DFT results

Task: estimate the GGA-PBE result for Ga3PAs2 (P3m1, trigonal) (+2.25% shear strain between [0001] and [1-100]).
Answer: me* 0.04 m₀

Task: estimate the GGA-PBEsol result for L10 NiCu (P4/mmm, tetragonal).
Answer: ΔHf 0.05 eV atom⁻¹

Task: estimate the GGA-PBE result for BaSrPb2O6 (P4/mmm).
Answer: volume 16.2 A^3/atom

Task: estimate the LDA result for ordered Zr0.5Ti0.5O2 (Cm, monoclinic) (+1% biaxial strain in the (001) plane).
Answer: harmonic mean of the directional hole effective masses 1.551 m₀

Q: What does GGA-PBEsol give for a sheet of SnBiSbTe4?
A: The lowest optical phonon frequency at Γ (imaginary shown as negative) is 28.48 cm⁻¹.

Task: estimate the GGA-PBE result for a sheet of RhO2 (-2% biaxial strain in its plane).
Answer: vacuum work function 6.96 eV

Task: estimate the GFN1-xTB (tight binding) result for ordered GaP0.2As0.8 (R3m, rhombohedral).
Answer: volume 23.7 A^3/atom

Q: What does GGA-PBEsol give for a sheet of HfSnSeS3 (+2% uniaxial strain along a shortest lattice vector, other dimensions held)?
A: The average nearest-neighbour interatomic distance is 2.573 Å, the thickness d from the bottommost to the topmost atom is 3.255 Å, the d_min(Se–first shell) is 2.670 Å and the maximum distance from Se to its first-shell neighbors is 2.712 Å.

Task: estimate the PET-MAD-S 1.6 (machine-learned potential) result for SiGe (Pmma) (+2.4% uniaxial strain along [001]).
Answer: lowest optical phonon frequency at Γ (imaginary shown as negative) 114.6 cm⁻¹

Task: estimate the PET-OMat-S (machine-learned potential) result for ordered Ge0.125Si0.875C (P3m1, trigonal) (remark: without LO-TO splitting).
Answer: ω_max(Γ) 904 cm⁻¹

Q: What does r²SCAN give for a sheet of WSSe (+0.8% biaxial strain in its plane)?
A: The E_strain is 1.976 meV/atom and the mean normal membrane stress (tension positive) is 1.345 N/m.

Q: What does LDA give for a sheet of ordered W0.25Mo0.75O3 (+2% biaxial strain in its plane)?
A: The harmonic mean of the directional hole effective masses is 1.378 m₀.

Task: estimate the PW91 result for rock-salt ZrB.
Answer: volume 14.7 A^3/atom

Q: What does HSE give for MgNiCr4O8 (F-43m) (+3.6% biaxial strain in the (111) plane)?
A: The net spin moment is 1.00 Bohr magnetons per atom.

Q: What does r²SCAN give for AlB2-type TiB2?
A: The volume is 8.5 A^3/atom.
In the lab, it shows a volume of 8.59 Å³/atom (diffraction).

Q: What does GGA-PBE give for CdGe2HfO5 (P3m1, trigonal) (remark: doubtful: it includes the strain energy of another functional's geometry)?
A: The ΔHf is -1.51 eV atom⁻¹.

Task: estimate the PBE+D3(BJ) result for ordered WSe0.5Te1.5 (P3m1, trigonal) (-2.4% biaxial strain in the (0001) plane, other dimensions held) (remark: doubtful).
Answer: ε∞ (isotropic average) 16.92 and polarization-averaged long-wavelength refractive index 4.113

Q: What does GGA-PBE give for NaCuO (I4/mmm, tetragonal) (+1.5% uniaxial strain along [100])?
A: The E_strain is 0.610 meV/atom and the σ_uniaxial (tensile > 0) is 0.917 GPa.

Q: What does GGA-PBEsol give for Ni5Cu3Al4 (P3m1, trigonal)?
A: The N(E) within ~0.4 eV of EF is 0.488 states/eV per atom.

Task: estimate the WC result for CuIn (Pm-3m, cubic).
Answer: N(E) within ~0.2 eV of EF 0.398 states/eV per atom and avg. Fermi velocity vF 10.98 10⁵ m/s

Task: estimate the non-SCC DFTB (tight binding) result for α-quartz SiO2 (+1.5% biaxial strain in the (11-20) plane, other dimensions held).
Answer: E_strain 1.215 meV/atom and half-trace of the in-plane stress tensor (compression negative) 1.086 GPa

Task: estimate the GGA-PBEsol result for rock-salt BaO (Fm-3m, cubic).
Answer: me* 0.49 m₀
When BaO (phase not stated) is measured, the electron mass is 0.59 m_e (600 K, Hall mobility).

Q: What does LDA give for LiAlS2 (P3m1, trigonal)?
A: The K0 is 49 GPa.

Task: estimate the WC result for rock-salt TaC.
Answer: density of states at the Fermi level 0.323 states/eV per atom and avg. Fermi velocity vF 9.473 10⁵ m/s